DFT results

DFT-r2SCAN predicts that Al2 B3 N5 (space group I-4m2) (at 8 GPa) (remark: without LO-TO splitting) has a highest Γ-point phonon frequency of 1170 cm⁻¹.
MACE-MPA-0 (machine-learned potential) gives Cu2 S2 Se2 Si1 Zn1 (space group Fmm2) ((001)-plane biaxial strain: -1%) (remark: without LO-TO splitting) a highest Γ-point phonon frequency of 424 cm⁻¹.
Experiment gives MoSe2 (bilayer, P63/mmc) a highest zone-centre phonon of 354 cm⁻¹ (few layers, 2 layers, 4 K, near-resonant Raman). DFT (LDA) gives MoSe2 (molybdenum diselenide) (space group P63mc) (remark: without LO-TO splitting) a highest Γ-point phonon frequency of 304 cm⁻¹.
r2SCAN+rVV10 predicts that Sn2 Te6 Ti1 (space group R-3) (remark: without LO-TO splitting) has a highest Γ-point phonon frequency of 228 cm⁻¹.
DFT-PBEsol predicts that Hf2 Ru1 Zn1 (space group P4/mmm) (remark: without LO-TO splitting) has a highest Γ-point phonon frequency of 178 cm⁻¹.
MACE-MPA-0+D3(BJ) (machine-learned potential) gives Bi1 N1 O1 Sr4 (space group I4mm) (remark: without LO-TO splitting) a highest Γ-point phonon frequency of 367 cm⁻¹.
DFT-HSE06 predicts that Cu1 Ni1 Sr2 (space group Amm2) (remark: without LO-TO splitting) has a highest Γ-point phonon frequency of 169 cm⁻¹.
Measurements on unstrained MoS2 (P63/mmc) find a highest zone-centre phonon of 470 cm⁻¹ (300 K, infrared reflectivity). DFT (LDA) gives 3R-molybdenum disulfide (space group R3m) (-1% strain applied along the [1-100] axis) (remark: without LO-TO splitting) a highest Γ-point phonon frequency of 473 cm⁻¹.
DFT-r2SCAN gives RhCu5 (space group Cmmm) (+5.4% shear strain between [100] and [001]) (remark: without LO-TO splitting) a highest Γ-point phonon frequency of 270 cm⁻¹.
DFT-HSE06 predicts that Au1 Ta1 (space group Cmme) (remark: without LO-TO splitting) has a highest Γ-point phonon frequency of 187 cm⁻¹.
HSE12s predicts that Co1 Ni1 Sn4 (space group R-3m) (remark: without LO-TO splitting) has a highest Γ-point phonon frequency of 205 cm⁻¹.
DFT-PBEsol gives KIrS2 (space group R3m) (+1.5% uniaxial strain along [0001]) (remark: without LO-TO splitting) a highest Γ-point phonon frequency of 344 cm⁻¹.